Simulation summary

NbTa5C6 (C2/m, #12)
functional: SevenNet-0 (machine-learned potential)
B0: 310 GPa

Mg3CdH2F6 (C2/m)
functional: SevenNet-0 (machine-learned potential)
B0: 32 GPa

Al4CdZnO8 (F-43m, #216)
functional: DFT-PBE
B0: 180 GPa

Zn3Cd2S4Te (R3m, #160)
functional: Stillinger-Weber (force field)
B0: 88 GPa

PbSnGe2Se4 (P4/mmm, #123)
functional: optB88-vdW
B0: 51 GPa

PbGeSi (Cm, #8)
functional: MACE-MPA-0 (machine-learned potential)
B0: 46 GPa

zinc-blende cadmium(II) selenide (F-43m, #216)
functional: DFT-PBEsol
B0: 53 GPa
measured: CdSe (P63mc): bulk modulus 53 GPa

InGaSb2 (Cm)
functional: PET-OMat-S (machine-learned potential)
B0: 45 GPa

Au3Ag2Eu (P6/mmm, #191)
functional: MACE-MPA-0 (machine-learned potential)
B0: 78 GPa

NbTa2Si9C12 (P31m, #157)
functional: SevenNet-l3i5 (machine-learned potential)
B0: 192 GPa

Ru2GeSi (P2_1, #4)
functional: PET-OMAD-S (machine-learned potential)
B0: 185 GPa

Zn3CdSe2Te2 (Cmm2, #35)
functional: DFT-PBE
B0: 46 GPa

BiRuO3 (R3c)
functional: MACE-MPA-0 (machine-learned potential)
B0: 123 GPa

B2 CuY
functional: AM05
B0: 84 GPa
measured: bulk modulus 70.1 GPa (single crystal, from measured single-crystal elastic constants)

Al4AsP3 (P-43m, #215)
functional: DFT-PBEsol
B0: 83 GPa

Sn2Si2GeC3 (Cm)
functional: PET-MAD-S 1.6 (machine-learned potential)
B0: 101 GPa

GeSn3O8 (P2/m, #10)
functional: rigid-ion Morse (force field)
B0: 229 GPa

CdZn4SSe2Te2 (Cm, #8)
functional: Stillinger-Weber (force field)
B0: 73 GPa

Pb4TeSe3 (R3m, #160)
functional: DFT (LDA)
B0: 46 GPa

PbSnTa6 (Pm-3, #200)
functional: PET-OMat-S (machine-learned potential)
remark: doubtful: the cell is unstable against strain in DFT
B0: 169 GPa

Ag3Pt (Pm-3m)
functional: SevenNet-l3i5 (machine-learned potential)
B0: 124 GPa

Ta4CN (P2_1/m, #11)
functional: PET-OMat-S (machine-learned potential)
B0: 248 GPa

ScBiSb2Te6 (Pm)
functional: PBE+D3(BJ)
B0: 35 GPa

SiAsPO7 (P21)
functional: MACE-MPA-0 (machine-learned potential)
B0: 135 GPa